First-principles data

r2SCAN meta-GGA gives CaTiO3 (R3m) a volume of 11.6 Å³/atom. As measured, CaTiO3 (Pnma) has a volume of 11.17 Å³/atom (298 K, diffraction).

Stillinger-Weber (force field) predicts that ordered Hg$_{0.5}$Zn$_{0.5}$S$_{0.875}$Se$_{0.125}$ (P3m1) has a volume of 22.8 Å³/atom.

r2SCAN meta-GGA gives galena (PbS) (Fm-3m) a volume of 26.7 Å³/atom. When PbS (Fm-3m) is measured, the volume is 26.06 Å³/atom (250 K, diffraction).

DFT-LDA gives Mg$_{2}$Ni$_{3}$Ga (R-3m) a volume of 13.0 Å³/atom.

rVV10 predicts that InGaSe2 (P63mc) has a volume of 28.2 Å³/atom.

DFT (PBE) predicts that anhydrous sodium sulfate-III has a volume of 13.1 Å³/atom. In experiments on Na2SO4 (Cmcm), the volume is 12.57 Å³/atom (diffraction).

r2SCAN meta-GGA gives ordered Sn$_{0.25}$Ge$_{0.25}$Si$_{0.5}$O$_{2}$ (C2) a volume of 15.1 Å³/atom.

PET-OMat-S (machine-learned potential) gives CdZn5S5Se (P3m1) (+0.8% biaxial strain in the (10-10) plane) a volume of 21.9 Å³/atom.

PBE+D3(BJ) gives NbW$_{3}$S$_{4}$Se$_{4}$ (Pm) (under uniaxial strain of +0.75% in the [010] direction) a volume of 19.0 Å³/atom.

DFT (PBEsol) predicts that Ir$_{2}$Pd (I4/mmm) (biaxially strained by +0.8% in the (001) plane) has a volume of 14.4 Å³/atom.

PET-OMAD-S (machine-learned potential) predicts that LiCuO (I4/mmm) has a volume of 11.1 Å³/atom. Experiment gives LiCuO (I4/mmm) a volume of 11.50 Å³/atom (diffraction).

rigid-ion Morse (force field) predicts that ordered Ca$_{0.5}$Sr$_{0.5}$ZrO$_{3}$ (P4/mmm) (10 GPa) has a volume of 13.5 Å³/atom.